Simulation summary

Q: What does r2SCAN meta-GGA give for Mg3Zn2S5 (space group I-4m2, no. 119) (remark: without LO-TO splitting)?
A: The highest-frequency Γ mode without LO–TO splitting is 427 1/cm.

Task: estimate the PET-OMat-S (machine-learned potential) result for Pb4Sn2S2TeSe3 (space group C2) (remark: doubtful: the cell and its end members may not have kept one structure).
Answer: excess enthalpy over a mechanical mixture of Imm2 Pb2SnSSe2 and Imm2 Pb2SnSTe2 5.702 meV per atom

Task: estimate the AM05 result for Na2PbSnCl6 (space group R3, no. 146) (uniaxial strain ∥ [0001]: -2%).
Answer: computed E_gap 3.10 eV

Task: estimate the N12 result for YScAlN3 (space group P3m1) (-0.8% uniaxial strain along [1-100]).
Answer: computed Eg^dir 1.371 eV

Task: estimate the GGA-PBEsol result for Na2GeMoN4 (space group I-4, no. 82) (uniaxial strain ∥ [001]: +0.8%).
Answer: atomic volume 14.2 Å³/atom

Q: What does Stillinger-Weber (force field) give for Cd3ZnSeTe3 (space group R3m) (-2.25% biaxial strain in the (10-10) plane, other dimensions held)?
A: The strain-induced change in total energy is 11.55 meV per atom and the average in-plane normal stress (+ tensile, − compressive) is -2.753 GPa.

Task: estimate the MACE-MPA-0 (machine-learned potential) result for Co2PdSn4 (space group R-3m, no. 166) ((0001) plane strained biaxially by +1.5%).
Answer: strain-induced change in total energy 3.833 meV per atom and average in-plane normal stress (+ tensile, − compressive) 2.093 GPa

Q: What does HSE12s give for Cs2LiGaCl6 (space group Fm-3m) (at 1 GPa)?
A: The atomic volume is 25.2 Å³/atom.

Task: estimate the HSEsol result for SrScGa (space group P4/nmm, no. 129).
Answer: computed E_gap 0.25 eV

Task: estimate the GGA-PBEsol result for Ga7As5Sb2 (space group I-4m2, no. 119).
Answer: shear modulus (VRH average) 37.99 GPa, E_VRH 94.81 GPa, c11 119.5 GPa, c12 23.96 GPa, c13 44.70 GPa and c33 97.79 GPa

Q: What does r2SCAN meta-GGA give for OsRuP4 (space group P2/m, no. 10)?
A: The atomic volume is 14.7 Å³/atom.

Q: What does GGA-PBEsol give for Cs2SnCl4I2 (space group I4/mmm, no. 139)?
A: The θD^el is 112.5 K.

Task: estimate the r2SCAN meta-GGA result for InBN2 (space group P-4m2, no. 115) ((110) plane strained biaxially by -1.5%).
Answer: atomic volume 9.9 Å³/atom

Task: estimate the SevenNet-0 (machine-learned potential) result for Sn3Ge4C (space group P3m1, no. 156) (at p = 6 GPa) (remark: doubtful: it relaxed to a cell whose proportions differ from the given one's by over 8%).
Answer: atomic volume 22.1 Å³/atom

Task: estimate the GGA-PBEsol result for Zr2Si3C4Ge (space group R3m) (at 6 GPa) (remark: without LO-TO splitting).
Answer: highest-frequency Γ mode without LO–TO splitting 849 1/cm

Q: What does rVV10 give for ScIn2Al (space group P4/mmm, no. 123) (at the lattice parameters of YIn2Al) (remark: doubtful)?
A: The avg. Fermi velocity vF is 5.761 10⁵ m/s.

Task: estimate the HSE06 hybrid DFT result for CaPtBr6 (space group R-3, no. 148) (remark: doubtful).
Answer: hole effective mass (harmonic mean over directions) 2.108 mₑ

Q: What does MS2 give for MgAgAl4 (space group C2/m, no. 12)?
A: The average DOS within approximately ±0.2 eV of the Fermi level is 0.357 states/eV per atom.

Q: What does GW (G₀W₀@HSE06) give for KRhSe2 (space group R-3m, no. 166) (at the lattice parameters of RbRhSe2)?
A: The computed Eg^dir is 2.203 eV.

Q: What does HSE06 hybrid DFT give for Ga3AlP4 (space group R3m, no. 160) (uniaxial ε_[0001] = -2.4%, ε⊥ = 0)?
A: The computed E_gap is 2.04 eV.

Task: estimate the r2SCAN meta-GGA result for Cs2K2Na3LiTe4 (space group Fmm2, no. 42).
Answer: electron effective mass m* 0.26 mₑ

Task: estimate the TASK result for Co3MgC (space group Pm-3m, no. 221) (at the lattice parameters of Co3ZnC).
Answer: computed E_gap 0.00 eV

Q: What does HSE06+D3 give for cinnabar (HgS) (+0.75% shear, axes [0001] and [1-100])?
A: The lowest zone-center optical phonon frequency (negative if imaginary) is 32.56 1/cm.

Q: What does GGA-PBEsol give for AlB2-type TaB2 (space group P6/mmm)?
A: The electrical resistivity at 300 K is 9.5 μΩ-cm.
Experiment gives it a resistivity of 14 μΩ cm (295 K, handbook value).

Q: What does GGA-PBEsol give for K2MgCdP2 (space group P-4m2)?
A: The shear modulus (VRH average) is 21.00 GPa, the E_VRH is 51.91 GPa, the c11 is 78.31 GPa, the c12 is 10.72 GPa and the c13 is 18.39 GPa.

Task: estimate the GGA-PBEsol result for InAl2P2As (space group I-4m2).
Answer: incompressibility 75 GPa

Q: What does rev-vdW-DF2 give for Na2CdSbH (space group P4/mmm, no. 123)?
A: The atomic volume is 19.8 Å³/atom.

Task: estimate the rVV10 result for ScSeCl (space group Pmmn, no. 59).
Answer: highest Gamma-point phonon wavenumber of the calculated cell 306.7 1/cm

Task: estimate the r2SCAN meta-GGA result for In5PAs2Sb2 (space group R3m, no. 160).
Answer: atomic volume 30.5 Å³/atom

Task: estimate the HSE03 result for MgRuPb2O6 (space group C2/m, no. 12).
Answer: average DOS within approximately ±0.2 eV of the Fermi level 0.172 states/eV per atom, spin polarisation near the Fermi level 95.72 % and largest local magnetic moment (spin contribution) 1.501 Bohr magnetons

Q: What does r2SCAN meta-GGA give for BaPdZn2Ge (space group Imm2, no. 44) (at p = 2 GPa)?
A: The average DOS within approximately ±0.2 eV of the Fermi level is 0.337 states/eV per atom.

Task: estimate the AM05 result for Na2KPO4 (space group I-42m, no. 121) (remark: doubtful).
Answer: hole effective mass (harmonic mean over directions) 4.303 mₑ